First-principles data

PBEsol run on LiYNiSi in F-43m, No. 216 finished: volume per atom = 14.6 Å³ per atom
r²SCAN+D3(BJ) run on CdHg5S2Se4 in P1, No. 1, +1% (001) biaxial strain finished: volume per atom = 28.0 Å³ per atom
PBEsol run on BeZnCd2SeTe3 in Amm2, No. 38 finished: volume per atom = 27.8 Å³ per atom
HSE06 run on Ga4NAs3 in Pmm2, No. 25 finished: volume per atom = 19.5 Å³ per atom
MACE-MPA-0 (machine-learned potential) run on Ag2MnSbS4 in I-42m, No. 121 finished: volume per atom = 24.4 Å³ per atom
LDA run on D022 TaPd3 in I4/mmm, +3.6% uniaxial strain along [100] finished: volume per atom = 14.6 Å³ per atom; vs measured: unstrained TaPd3 (I4/mmm): volume = 15.01 Å³/atom (diffraction)
PBEsol run on VNi in P21/m, No. 11, -0.8% strain applied along the [010] axis finished: volume per atom = 11.4 Å³ per atom
r2SCAN run on AgScO2 in R-3m, No. 166 finished: volume per atom = 16.6 Å³ per atom
PBEsol run on MnRh2In in R-3m, No. 166 finished: volume per atom = 14.9 Å³ per atom
optB88-vdW run on RbScO2 in R-3m, No. 166 finished: volume per atom = 14.8 Å³ per atom; vs measured: RbScO2 (P63/mmc): volume = 14.63 Å³/atom (diffraction)
BEEF-vdW run on SrCaLi2Sn2 in P-3m1 finished: volume per atom = 27.6 Å³ per atom
r²SCAN+D3(BJ)-ATM+SOC run on RbCdIrI2Br2Cl2 in P1 finished: volume per atom = 33.9 Å³ per atom
r2SCAN run on AlCdPt2In2 in P-4m2, No. 115 finished: volume per atom = 20.7 Å³ per atom
HSE06 run on Sr2Ni3 in Immm finished: volume per atom = 20.6 Å³ per atom
GFN1-xTB (tight binding) run on Ga2AlP2As in P3m1 finished: volume per atom = 22.3 Å³ per atom
r2SCAN run on Ta3Ir5 in Amm2, No. 38, at 3 GPa finished: volume per atom = 15.2 Å³ per atom
MACE-MPA-0 (machine-learned potential) run on BaLa2SnO6 in R3, No. 146 finished: volume per atom = 17.5 Å³ per atom
HSE06 run on La6BiSe12 in R-3 finished: volume per atom = 31.2 Å³ per atom
PET-OMAD-S (machine-learned potential) run on SrZn2Ga in R-3m, No. 166 finished: volume per atom = 22.0 Å³ per atom
r2SCAN run on ScAuS2 in R3m, No. 160 finished: volume per atom = 20.6 Å³ per atom
SCAN+rVV10 run on Pb4SnS3Se2 in Imm2, No. 44 finished: volume per atom = 27.1 Å³ per atom
r2SCAN run on Ru2Rh in P-6m2, No. 187 finished: volume per atom = 13.6 Å³ per atom
PBEsol run on ScInTe3 in P21/m finished: volume per atom = 32.6 Å³ per atom
PET-OMat-S (machine-learned potential) run on Cu10SnGe in C2/m, No. 12, at 3 GPa finished: volume per atom = 12.7 Å³ per atom